Simulation summary

Crystal, Symmetry, Case, Method, Remark, Result, lab value
MgZnO2, "R-3m, rhombohedral", +1.6% uniaxial strain along [1-100], DFT (PBEsol), -, lattice constant c 14.57 Å; ρ 5.259 g/cm³; nearest-neighbor distance averaged over all atoms 2.107 Å; minimum first-shell distance around O 2.100 Å; d_max from O to its first coordination shell 2.175 Å; average lateral strain -0.410 %, -
tetragonal perovskite PbTiO3, -, -, DFT (PBEsol), doubtful, lattice constant c 4.259 Å, "a = 3.903, c = 4.154 Å (tetragonal perovskite, 293 K)"
WC-type NbN, -, +1% uniaxial strain along [11-20], DFT (PBEsol), -, lattice constant c 2.853 Å; ρ 8.285 g/cm³; nearest-neighbor distance averaged over all atoms 2.214 Å; minimum first-shell distance around Nb 2.214 Å; d_max from Nb to its first coordination shell 2.222 Å; average lateral strain -0.218 %, "unstrained NbN (P-6m2): a = 2.94, c = 2.79 Å (diffraction); unstrained NbN (phase not stated): density 8470 kg/m³"
3R-CaSi2, "R-3m, rhombohedral", +1.2% uniaxial strain along [1-100], DFT (PBEsol), -, lattice constant c 15.64 Å; ρ 2.419 g/cm³; nearest-neighbor distance averaged over all atoms 2.626 Å; minimum first-shell distance around Si 2.408 Å; d_max from Si to its first coordination shell 2.418 Å; average lateral strain -0.264 %, "unstrained CaSi2 (3-layer polytype, R-3m): a = 3.825, c = 15.882 Å (powder X-ray diffraction); unstrained CaSi2 (hexagonal, R-3m): density 2.456 g/cm³"
hcp Cd, P63/mmc, -1.5% biaxial strain in the (10-10) plane, DFT (PBEsol), -, lattice constant c 5.402 Å; ρ 9.142 g/cm³; nearest-neighbor distance averaged over all atoms 2.921 Å; minimum first-shell distance around Cd 2.921 Å; εzz (z normal to the (10-10) plane) 0.778 %, "unstrained Cd (HCP, P63/mmc): a = 2.979, c = 5.618 Å; unstrained Cd (hexagonal, P63/mmc): density 8.65 g/cm³ (298 K)"
wurtzite SiC, -, -2.25% biaxial strain in the (10-10) plane, DFT (PBEsol), -, lattice constant c 4.937 Å; ρ 3.337 g/cm³; nearest-neighbor distance averaged over all atoms 1.860 Å; minimum first-shell distance around C 1.860 Å; d_max from C to its first coordination shell 1.874 Å; εzz (z normal to the (10-10) plane) 0.803 %, "unstrained SiC (2H wurtzite, P63mc): density 3.2 g/cm³ (single crystal, X-ray density, X-ray diffraction); unstrained SiC (2H, P63mc): a = 3.076, c = 5.048 Å"
hexagonal Li3P, -, -, DFT (r2SCAN), -, lattice constant c 7.547 Å; ρ 1.481 g/cm³, "a = 4.273, c = 7.595 Å (Na3As type), density 1.43 g/cm³ (Na3As type, 298 K)"
CaC2-type BaO2, -, -, DFT (PBEsol), doubtful, lattice constant c 6.752 Å, "a = 3.806, c = 6.841 Å (C11)"
Zr2CN, "R3m, rhombohedral", -, DFT (PBEsol), doubtful, lattice constant c 17.19 Å, -
AlB2-type ZrB2, -, +1.6% uniaxial strain along [11-20], DFT (PBEsol), -, lattice constant c 3.493 Å; ρ 6.131 g/cm³; nearest-neighbor distance averaged over all atoms 2.053 Å; minimum first-shell distance around B 1.817 Å; d_max from B to its first coordination shell 1.844 Å; average lateral strain -0.238 %, "unstrained ZrB2 (P6/mmm): density 6.11 g/cm³ (theoretical density); unstrained ZrB2 (hexagonal, P6/mmm): a = 3.2, c = 3.5 Å"
BaAu2, "P6/mmm, hexagonal", -, DFT (PBEsol), doubtful, lattice constant c 4.094 Å, "a = 4.804, c = 4.119 Å (diffraction)"
Au2AgSn, "P-6m2, hexagonal", -, DFT (r2SCAN), doubtful, lattice constant c 5.547 Å, -